GGA-PBE predicts that Al4 Ta1 W1 (space group #65) (in the unit cell of TaWSi4) has a DOS near EF (about ±0.2 eV) of 0.902 states/eV per atom. GGA-PBEsol predicts that Nb1 O6 Pb2 Zr1 (space group #123) has a volume per atom of 14 Å^3/atom. GGA-PBEsol predicts that ZnSnN2 (zinc tin nitride) (space group #156) (remark: without LO-TO splitting) has an ω_max(Γ) of 622 cm^-1. GGA-PBE gives ordered AlP0.5As0.5 (space group #160) a cell parameter a of 3.971 angstrom, a unit-cell parameter c of 19.46 angstrom, a calculated density of 2.997 g/cm3, a mean nearest-neighbour distance of 2.410 angstrom, a shortest Al–neighbor distance in the first coordination shell of 2.387 angstrom and a longest Al–neighbour distance in the first coordination sphere of 2.476 angstrom. HSE06 hybrid DFT gives Sb2Te3 (antimony(III) telluride) (space group #166) (uniaxially strained by +3% along [11-20]) (remark: doubtful: the step to a band edge, which was taken from another method's bands, may not hold here) a calculated Eg of 0.0 eV. In the lab, unstrained Sb2Te3 (rhombohedral, R-3m) shows a band gap of 0.3 eV. HSE06@PBE gives WMo3S8 (space group Pmm2) (on the lattice of WMo3Se8) a calculated smallest direct gap of 1.706 eV. GGA-PBE gives Co1 Mn2 Ni1 (space group #123) a direction-averaged resistivity scaling figure of merit (ρ0λ) of 10.54 10⁻¹⁶ Ω m², a basal-plane ρλ of 9.781 10⁻¹⁶ Ω m² and a c-axis resistivity scaling figure of merit (ρ0λ) of 12.48 10⁻¹⁶ Ω m². PET-MAD-S 1.6 (machine-learned potential) gives C1 In2 S1 (space group #160) a volume per atom of 21 Å^3/atom. GGA-PBEsol gives Co1 Ru2 (space group #164) (in the unit cell of Ru2Pt) a net spin moment of 0.5 μB per atom. PET-MAD-S 1.6 (machine-learned potential) gives Ge1 Ti1 (space group #216) (remark: doubtful: the cell is unstable against strain in DFT) an elastic stiffness coefficient c11 of 51.06 GPa, an elastic stiffness coefficient c12 of 69.34 GPa and an elastic stiffness coefficient c44 of -14.77 GPa. GGA-PBEsol gives O8 Si3 Ti1 (space group #65) (-0.8% equibiaxial strain in (100)) a directional harmonic mean hole mass ⟨1/mh*⟩⁻¹ of 1.489 m₀, an E_strained − E_unstrained of 2.553 meV atom⁻¹ and a mean in-plane stress σ∥ (positive = tensile) of -5.621 GPa. HSE06@PBE predicts that α-silicon nitride (space group #159) has a calculated Eg of 6.1 eV. Experiment gives it an optical gap of 5.6 eV (powder, diffuse reflectance edge). PW91 gives Ca1 O6 Sn2 Sr1 (space group #123) an electron band mass of 0.22 m₀. GW (G0W0 from PBE) gives Al2PSb (space group R3m) (at 2 GPa) a calculated smallest direct gap of 1.240 eV. LAK predicts that ordered Sn0.25Si0.75C (space group #156) (under biaxial strain of +3% in the (0001) plane, other dimensions fixed) has an E_strained − E_unstrained of 30.95 meV atom⁻¹ and a mean in-plane stress σ∥ (positive = tensile) of 13.16 GPa. r2SCAN meta-GGA gives a free-standing 2D crystal of WS2 (tungsten disulphide) (in the unit cell of WSe2) (remark: without LO-TO splitting) an ω_max(Γ) of 413 cm^-1.